Calculated properties

Calculations on AuYGe (P6_3mc) with r2SCAN yield a cohesive energy of 4.73 eV/atom.

Calculations on neodymium hexaboride (Pm-3m) with HSEsol yield a lattice parameter along the a axis of 4.102 Å. In the lab, NdB6 (Pm-3m) shows a = 4.128 Å.

With PBEsol, we obtain for AgTe (Pnma) a calculated band gap Eg of 0.3 eV. When AgTe (Pnma) is measured, the band gap is 0.73 eV (orthorhombic).

With rVV10, we obtain for Ga3CuK2Se6 (C2/c) a formation energy from the elements of -0.8 eV/atom.

With PBEsol, we obtain for ZnCr2O4 (Fd-3m) (remark: without LO-TO splitting) a highest Γ-point phonon frequency of 668 1/cm. In the lab, it shows a highest zone-centre phonon of 688 cm⁻¹ (cubic spinel, single crystal, 300 K, Raman scattering).

Calculations on monoclinic lanthanum dititanate with LAK yield a lattice parameter along the a axis of 7.820 Å, a b of 5.642 Å, a unit-cell edge length c of 13.218 Å and a unit cell parameter beta of 98.54 degrees. In the lab, it shows a = 7.81, b = 5.55, c = 13.02 Å (X-ray diffraction, on the paper's own axes).

Calculations on siderite (iron carbonate) with HSE06 yield a calculated band gap Eg of 3.8 eV.

Calculations on wolframite nickel tungstate with r2SCAN (remark: the highest of several in any direction; with HSE06's ε∞) yield a wavenumber of the LO mode at the zone centre of 897 1/cm.